DFT results

When H1 O7 Rb1 Se2 Zn2 (P-1, no. 2) is calculated with r2SCAN shifted to the HSE06 gap, the real part of the refractive index at 589 nm with the electric field 26° off the b axis is 1.68, the refractive index at 589 nm at 35° to the c axis is 1.78 and the 589 nm refractive index along an indicatrix axis inclined at 27° to a is 1.79.

We ran r2SCAN+rVV10 on P2 Se6 Si1 (R3, no. 146) and found that its shear modulus G is 16.8 GPa, its Young modulus is 41.4 GPa, its transverse contraction ratio is 0.23, its density is 4.28 g/cc, its bulk modulus of elasticity is 21.5 GPa and its elastic anisotropy index Aᵁ is 4.1.

When Gd2 S6 Y3 (C2/m, no. 12) is calculated with DFT-HSE06, the calculated electronic band gap is 0.00 eV.

We ran DFT-r2SCAN on Co1 Ge2 Pd1 Y1 (I-4m2, no. 119) and found that its net spin moment is 0.00 μ_B/atom.

When Al1 Er2 Ni2 (Immm, no. 71) is calculated with DFT-r2SCAN, the intraband plasma frequency is 4.01 eV, the rms Fermi velocity ⟨v_F²⟩^(1/2) is 4.55 ×10⁵ m/s, the electrical resistivity times electron MFP is 14.8 ×10⁻¹⁶ Ω m², the minimum plasma frequency is 2.70 eV, the largest intraband plasma frequency is 5.15 eV and the best-axis ρλ is 10.3 ×10⁻¹⁶ Ω m².

When Dy1 Na3 S6 Tb2 (C2/m, no. 12) is calculated with r2SCAN shifted to the HSE06 gap (remark: 4f levels left out), the optical absorption edge at 1 μm⁻¹ (direct transitions only) is 3.97 eV, the calculated absorption onset energy minus bandgap is 0.79 eV, the optical absorption edge at 10 μm⁻¹ (direct transitions only) is 4.03 eV, the coefficient of direct absorption for 589 nm light is 0.00 per μm and the ideal PCE at 0.5 μm absorber thickness (direct transitions only) is 0.0 %.

When As1 P1 Sb2 Zr4 (P-3m1, no. 164) is calculated with DFT-r2SCAN, the ε2 at 0.5 eV excluding the intraband (Drude) term is 56, the ε2 at 0.75 eV excluding the intraband (Drude) term is 40, the ε2 at 1 eV excluding the intraband (Drude) term is 32, the ε2 at 1.25 eV excluding the intraband (Drude) term is 28, the ε2 at 1.5 eV excluding the intraband (Drude) term is 22 and the ε2 at 2 eV excluding the intraband (Drude) term is 16.

We ran DFT-HSE06 on Br4 K1 O1 Os1 (C2/m, no. 12) and found that its calculated lowest direct bandgap is 0.38 eV.

We ran r2SCAN+U on F6 Ni1 Sn1 (R-3, no. 148) and found that its V/N is 12.9 Å^3/atom. When it is measured, the volume is 13.18 Å³/atom (diffraction).

We ran DFT-HSE06 on Rb4 S6 Si1 Sn1 (Cm, no. 8) and found that its calculated electronic band gap is 3.46 eV.

When YZrIr (Pnma) is calculated with DFT-r2SCAN, the B0 is 110 GPa.

When F4 Fr2 Sr1 (I4/mmm, no. 139) is calculated with DFT-r2SCAN, the V/N is 24.7 Å^3/atom.

We ran r2SCAN+U on O5 P1 V1 Zn1 (C2/c, no. 15) and found that its pressure derivative of the band gap is -1.7 meV/GPa, its calculated band gap volume deformation potential is 0.25 eV, its calculated direct band gap deformation potential ∂Eg,dir/∂ln V is -0.50 eV, its slope of ln(magnetic moment) vs. ln(volume) is 0.20 and its bulk modulus of elasticity is 143 GPa.

We ran DFT-r2SCAN on Ba1 Ca1 O8 Ru2 (R-3, no. 148) and found that its shear modulus G is 19.8 GPa, its Young modulus is 52.1 GPa, its transverse contraction ratio is 0.32, its density is 4.55 g/cc, its bulk modulus of elasticity is 46.8 GPa and its elastic anisotropy index Aᵁ is 1.8.

We ran DFT-HSE06 on B-type Y2O3 and found that its calculated electronic band gap is 5.61 eV. Experiment gives Y2O3 (bixbyite, Ia-3) a band gap of 5.5 eV.

When Na3Sc3TiS8 (R-3m) is calculated with r2SCAN+SOC, the magnitude of the valence-band spin splitting is 0.00 meV, the valence-band spin-splitting coefficient α is 0.00 eV Å, the conduction-band spin splitting Δc is 0.00 meV and the spin-splitting strength α in the conduction band is 0.00 eV Å.

When Ba2 Ca1 Cr2 Cu1 F14 (C2/c, no. 15) is calculated with r2SCAN+U, the B0 is 61 GPa.

When Ag1 Ge1 S4 Sn1 (Imma, no. 74) is calculated with DFT-r2SCAN, the electric field gradient Vzz at Ag is -1.34 ×10²¹ V/m², the silver electric field gradient (EFG) asymmetry parameter is 0.63, the electric field gradient Vzz at Sn is -3.42 ×10²¹ V/m², the tin electric field gradient (EFG) asymmetry parameter is 0.55, the electric field gradient Vzz at Ge is 1.67 ×10²¹ V/m² and the germanium electric field gradient (EFG) asymmetry parameter is 0.71.

We ran r2SCAN+rVV10 on C16H12Cl2N4Zn (P-1, no. 2) and found that its C–H nearest-neighbor distance is 1.08 Å, its C–N nearest-neighbor distance is 1.31 Å, its Zn–N nearest-neighbor distance is 2.06 Å and its Zn–Cl nearest-neighbor distance is 2.23 Å.

When Np3 O12 Rb1 Tl2 (R-3m, no. 166) is calculated with r2SCAN shifted to the HSE06 gap, the n∞ is 2.19, the high-frequency dielectric constant is 4.81, the real part of the complex refractive index at 589 nm is 2.33, the Δn(λ → ∞) is 0.082, the optical birefringence at 589 nm is 0.187 and the optical absorption edge at 1 μm⁻¹ (direct transitions only) is 3.10 eV.

We ran DFT-r2SCAN on B3 Cu3 Pt4 (I-43d, no. 220) and found that its shear modulus G is 44.1 GPa, its Young modulus is 124 GPa, its transverse contraction ratio is 0.41, its density is 14.2 g/cc, its bulk modulus of elasticity is 223 GPa and its elastic anisotropy index Aᵁ is 1.2.

We ran r2SCAN+SOC on Ag1 In1 La2 Te5 (Cmc2_1, no. 36) and found that its magnitude of the valence-band spin splitting is 0.00 meV, its valence-band spin-splitting coefficient α is 0.14 eV Å and its conduction-band spin splitting Δc is 25 meV.

When K2SeBr6 (P4/mnc) is calculated with r2SCAN+rVV10, the energy above the convex hull is 0.0 meV atom⁻¹, the cohesion energy is 2.51 eV/atom and the density is 3.83 g/cc.

We ran DFT-r2SCAN on Ca3GaAlSi2 (Imm2) and found that its bare intraband plasma frequency ħω_p is 2.66 eV, its minimum principal-axis bare plasma energy ħω_p,min is 1.09 eV, its energy of the lowest plasmon mode is 0.75 eV, its interband absorption edge is 0.70 eV, its width Δ(ħω) of the transparency band above the plasmon is 0.00 eV and its solar absorptance of an opaque sample is 58 %.